[DFT-LDA] Co3Rh3ScP4 (space group Pm), -2.4% uniaxial strain along [010]: calculated band gap = 0.00 eV
[MACE-MPA-0 (machine-learned potential)] B2 ZnAu (space group Pm-3m): volume = 16.2 Å³/atom; vs expt.: volume 16.23 Å³/atom (diffraction)
[GGA-PBE] vacancy-ordered double perovskite Rb2SnBr6 (space group Fm-3m), +1% biaxial strain in the (110) plane, other dimensions held (remark: doubtful): hole mass (harmonic mean over directions) = 1.386 m_e
[GGA-PBEsol] GaScB2N4 (space group Amm2): volume = 8.9 Å³/atom
[GGA-PBE] Al3InZn2O8 (space group R-3m) (remark: doubtful: it includes the strain energy of another functional's geometry): formation energy = -2.25 eV/atom
[MACE-MPA-0 (machine-learned potential)] Zn3CuO4 (space group P3m1): bulk modulus = 128 GPa
[PBE+D3(BJ)] SnZn2Hg (space group F-43m), at 2 GPa: mean Fermi velocity = 11.59 10⁵ m/s
[MS2] GaInNAs (space group R3m): density of states within about 0.2 eV of the Fermi level = 0.302 states/eV per atom
[WC] PtRuW2 (space group Pmm2): density of states within about 0.2 eV of the Fermi level = 0.779 states/eV per atom, mean Fermi velocity = 4.172 10⁵ m/s
[DFT-LDA] PbSn3Se2Te2 (space group I4/mmm), +3% biaxial strain in the (001) plane: volume = 30.0 Å³/atom
[SevenNet-0 (machine-learned potential)] AlIn5N3As3 (space group Cm), +1.5% uniaxial strain along [010]: energy relative to the unstrained cell = 0.640 meV/atom, uniaxial stress, positive in tension = 0.659 GPa
[PET-OMAD-S (machine-learned potential)] Al2In3P4Sb (space group P1), on the lattice of In3Al2As4Sb (remark: without LO-TO splitting): highest zone-center phonon frequency = 373 cm-1
[revPBE] MnCd2O4 (space group Fmmm), at 2.5 GPa: net magnetic moment = 0.00 μB/atom
[GGA-PBEsol] CuInH2O2 (space group C2): formation energy = -0.70 eV/atom
[HSE06@PBE] MgCs2S2O6 (space group R-3m): calculated band gap = 6.30 eV
[LDA (VWN)] rock-salt VH (space group Fm-3m): calculated band gap = 0.00 eV
[GGA-PBEsol] Cd3ZnSe4 (space group P3m1), +3% uniaxial strain along [11-20]: calculated band gap = 0.51 eV
[PBE+rVV10L] PdPtFe (space group Imm2): density of states within about 0.2 eV of the Fermi level = 0.717 states/eV per atom, mean Fermi velocity = 4.107 10⁵ m/s, spin polarisation near the Fermi level = -37.39 %, largest spin moment on one atom = 3.098 μB
[GGA-PBE] Ba2YNbO6 (space group Fm-3m), +1.5% biaxial strain in the (110) plane: density = 5.857 g/cm³, mean distance to the nearest neighbour = 2.231 Å, shortest distance from Ba to its first shell of neighbours = 2.975 Å, longest distance from Ba to its first shell of neighbours = 3.066 Å, strain normal to the (110) plane = -1.107 %; vs expt.: unstrained Ba2YNbO6 (Fm-3m): density 6.11 g/cm³
[PBE0] Zr3SiO8 (space group P-43m): calculated band gap = 6.46 eV
[PBE+D3(BJ)] Janus SnSSe (space group P3m1): volume = 24.0 Å³/atom
[HSE06@PBE] 2H-SnS2 (space group P-3m1), -3% uniaxial strain along [11-20]: calculated band gap = 1.97 eV; vs expt.: SnS2 (P-3m1): band gap 2.1 eV (n-type)
[PET-OMAD-S (machine-learned potential)] Ti2LaKO6 (space group Amm2), +1% biaxial strain in the (001) plane, other dimensions held: lowest optical phonon at the zone centre (negative if imaginary) = -101.7 cm⁻¹
[GGA-PBEsol] AlTi (space group P-6m2): volume = 16.3 Å³/atom